First-principles data

[LAK] trigonal MgZn2P2 (P-3m1, #164) (remark: doubtful: it includes the strain energy of another functional's geometry): formation energy = -0.5 eV/atom
[GGA-PBEsol] zincblende cadmium monosulfide (F-43m, #216): volume = 25 Å³/atom; vs lab value: volume = 24.81 Å³/atom (diffraction)